Computed values

At the revPBE level, Al2PAs (R-3m, No. 166) shows an atomic volume of 17.7 Å³ per atom.
According to DFT-LDA, 3R-CaSi2 (R-3m, No. 166) (starting from R-3m structure 1) has an atomic volume of 21.3 Å³ per atom. As measured, CaSi2 (P-3m1) has a volume of 22.25 Å³/atom (diffraction).
According to PET-OMat-S (machine-learned potential), ZnPbSSe (P4/mmm, No. 123) has an atomic volume of 23.8 Å³ per atom.
According to rev-vdW-DF2, Ge4SSe3 (Pm, No. 6) (+1% uniaxial strain parallel to [001]) has an atomic volume of 23.0 Å³ per atom.
At the vdW-DF-cx level, PtS2 (P-3m1, No. 164) shows an atomic volume of 17.3 Å³ per atom. When it is measured, the volume is 18.26 Å³/atom (diffraction).
According to MACE-MPA-0 (machine-learned potential), AgSeVO5 (Pbcm, No. 57) (biaxially strained by +0.75% in the (100) plane) has an atomic volume of 14.5 Å³ per atom.
According to PET-OMat-S+D3(BJ) (machine-learned potential), PbF4 (I4/mmm) has an atomic volume of 15.4 Å³ per atom. As measured, it has a volume of 14.48 Å³/atom (diffraction).
At the CHGNet 0.3.0 (machine-learned potential) level, Al3ScZn2O8 (R-3m, No. 166) (biaxially strained by +0.8% in the (0001) plane) shows an atomic volume of 10.5 Å³ per atom.
At the SevenNet-0 (machine-learned potential) level, spinel In5AgS8 (biaxially strained by +1% in the (001) plane) shows an atomic volume of 23.8 Å³ per atom.
At the DFT-LDA level, MoTiSi2 (Pmmm, No. 47) shows an atomic volume of 13.8 Å³ per atom.
At the GGA-PBEsol level, PdGeO2 (R-3m, No. 166) (biaxially strained by +2.4% in the (0001) plane) shows an atomic volume of 12.4 Å³ per atom.
According to GFN1-xTB (tight binding), Si4GeSn3 (P2, No. 3) has an atomic volume of 24.8 Å³ per atom.
According to EAM (force field), Cu3AuMg2 (R-3m, No. 166) has an atomic volume of 16.1 Å³ per atom.
According to PET-OMat-S (machine-learned potential), Fe (I4/mmm, No. 139) (biaxially strained by -3% in the (100) plane) has an atomic volume of 9.9 Å³ per atom. In the lab, unstrained Fe (Im-3m) shows a volume of 11.73 Å³/atom (diffraction).
At the GFN1-xTB (tight binding) level, B5N4P (R3m, No. 160) (biaxially strained by -3% in the (0001) plane) shows an atomic volume of 6.7 Å³ per atom.
At the GGA-PBEsol level, zinc-blende ZnS shows an atomic volume of 19.3 Å³ per atom. As measured, it has a volume of 19.84 Å³/atom (diffraction).